DFT results

Formula; Symmetry; Case; experiment; Theory; Remark; Result
NaLiNb2O6; R3; -2% uniaxial strain along [0001]; -; PET-OMAD-S+D3(BJ) (machine-learned potential); -; "energy relative to the unstrained structure 2.373 meV atom⁻¹; uniaxial stress σ (positive in tension) -3.445 GPa"
trigonal Y2O2Se; P-3m1; +1% [0001] uniaxial strain; -; PBE; -; "minimum optical phonon frequency ω_min at the Γ point (imaginary modes negative) 131.6 cm-1; mean clamped-ion dielectric constant 5.554"
monoclinic Ti3Zr2HfN6; Cm; -; -; MACE-MPA-0 (machine-learned potential); -; incompressibility 254 GPa
orthorhombic NiPdSi2; Pmn21; +5.4% shear deformation between [001] and [100]; -; PET-OMat-S (machine-learned potential); -; "energy relative to the unstrained structure 10.35 meV atom⁻¹; τ 4.489 GPa"
tetragonal Ga3PAs2; I-4m2; -; -; LDA; -; "Voigt–Reuss–Hill shear modulus 48.69 GPa; E_Hill 121.3 GPa; single-crystal elastic constant C11 153.8 GPa; single-crystal elastic constant C12 28.41 GPa; single-crystal elastic constant C13 57.02 GPa"
CdZnSSe; Pmm2; +0.8% uniaxial strain along [001]; -; PBE; doubtful; static dielectric constant κ 10.9
W2MoS3Se3; -; sheet, +1.2% uniaxial strain in its plane, at right angles to a shortest lattice vector; -; HSE06@PBE; -; theoretical bandgap energy 2.28 eV
monoclinic Cr2SrF8; C2/m; -; -; r2SCAN; -; theoretical lowest unoccupied minus highest occupied band energy on the Brillouin-zone sampling grid (can exceed the band gap, 0 if smaller than 0.1 eV) 1.87 eV
trigonal YLa5O9; P3m1; -; -; PBE; -; "length of lattice vector a 3.898 Å; cell length c 18.39 Å; crystallographic density D_x 6.362 g/cm3; average nearest-neighbor distance 2.402 Å"
orthorhombic TaScPb2S6; Pmna; -; -; PBE; -; energy difference ΔE with respect to the C2/m ordered configuration 18.61 meV atom⁻¹
AlCu; P21/m; -1% biaxial strain in the (010) plane; -; PBEsol; -; "N(E) within ~0.2 eV of E_F 0.202 states/eV per atom; average of the two in-plane principal stresses (tension taken as positive) -2.282 GPa"
CuPt-type GaInP2; -; +1% [0001] uniaxial strain; -; GFN1-xTB (tight binding); -; minimum optical phonon frequency ω_min at the Γ point (imaginary modes negative) 55.19 cm-1
cubic ZrBaO3; Pm-3m; (110) in-plane biaxial strain of +2.4%, no out-of-plane cell relaxation; unstrained ZrBaO3 (cubic perovskite, Pm-3m): highest zone-centre phonon = 516 cm⁻¹ (single crystal, infrared reflectivity with Kramers-Kronig analysis); PBE; without LO-TO splitting; highest optical phonon frequency at Γ 438 cm-1
Heusler SnRh2Mn; Fm-3m; -; saturation moment per atom = 0.775 μB (Heusler, 5 K); WC; -; magnetic moment per atom 1.18 μ_B/atom
hexagonal ScCuO2; P63/mmc; at the lattice parameters of CuGaO2; unstrained ScCuO2 (3-layer polytype, R-3m): optical gap = 3.88 eV (powder, UV-vis absorption spectra); PBE0; -; theoretical direct gap E_g,dir 4.193 eV
trigonal Mo4S7Se; P3m1; -1.5% equibiaxial strain in (0001); -; LDA; -; theoretical bandgap energy 0.64 eV
Cr3Fe3Bi2; P-6m2; -; -; MACE-MPA-0 (machine-learned potential); -; incompressibility 38 GPa
PbSiGe2; P-4m2; +0.5% biaxial strain in the (001) plane; -; rSCAN; -; N(E) within ~0.2 eV of E_F 0.051 states/eV per atom
monoclinic Sn2GeSiO8; C2; -0.75% equibiaxial strain in (100); -; PBEsol; -; "length of lattice vector a 7.094 Å; lattice parameter b 6.975 Å; cell length c 7.611 Å; crystallographic density D_x 4.111 g/cm3; average nearest-neighbor distance 1.741 Å; shortest O–neighbor distance in the first coordination shell 1.638 Å"
tetragonal GaAgS2; I-42d; at the lattice parameters of AgGaSe2; unstrained GaAgS2 (I-42d): band gap = 2.67 eV; PBEsol; -; theoretical direct gap E_g,dir 0.413 eV
hexagonal VHI; P63/mmc; -; -; PBE; -; "length of lattice vector a 4.802 Å; cell length c 7.146 Å; crystallographic density D_x 4.162 g/cm3; average nearest-neighbor distance 2.115 Å"
rock-salt PbTe; Fm-3m; -0.75% uniaxial strain along [111]; -; CHGNet 0.3.0 (machine-learned potential); -; "energy relative to the unstrained structure 0.077 meV atom⁻¹; uniaxial stress σ (positive in tension) -0.092 GPa"
orthorhombic AsSI; Pnma; +1% equibiaxial strain in (001); -; r2SCAN+D3(BJ); -; "largest As–ligand distance in the first coordination shell 2.562 Å; out-of-plane strain ε_⊥ for the (001) orientation -0.644 %"
monoclinic AlGaSc2S6; Cm; -; -; r2SCAN; -; hole effective mass m_h* harmonically averaged over directions 1.323 m_e
tetragonal Y2MgGeO6; P4/mmm; -; -; PBE; -; theoretical direct gap E_g,dir 2.980 eV
YI3; -; sheet, on the lattice of SbI3; -; PW91; -; minimum optical phonon frequency ω_min at the Γ point (imaginary modes negative) 29.56 cm-1
trigonal HgMg2SeTe2; P3m1; -; -; PBEsol; -; "crystallographic density D_x 5.136 g/cm3; average nearest-neighbor distance 2.712 Å; length of lattice vector a 4.470 Å; cell length c 10.90 Å; mean bond length between the Mg site and its 4 nearest neighbours 2.729 Å"
HfS2; -; ultrathin sheet; -; PBE; -; valence band maximum below the vacuum level 6.40 eV
GdOBr; P4/nmm; -2% biaxial strain in the (001) plane; -; PBE+D3(BJ); -; "maximum site-projected spin moment 6.769 Bohr magnetons; energy relative to the unstrained structure 6.785 meV atom⁻¹; average of the two in-plane principal stresses (tension taken as positive) -2.813 GPa"
hcp Zn; P63/mmc; +2.25% equibiaxial strain in (11-20); unstrained Zn (P63/mmc): volume = 15.21 Å³/atom (diffraction); r2SCAN; -; V/N 14.9 Å³ per atom
MoNbS4; -; ultrathin sheet; -; rSCAN; -; E_vac − E_F 6.23 eV
VTiC2; P4/mmm; -; -; PBE; -; "N(E) within ~0.2 eV of E_F 0.435 states/eV per atom; ⟨v_F⟩ 4.242 10⁵ m/s; Voigt–Reuss–Hill shear modulus 200.7 GPa; E_Hill 484.9 GPa; single-crystal elastic constant C11 534.0 GPa; single-crystal elastic constant C12 169.5 GPa"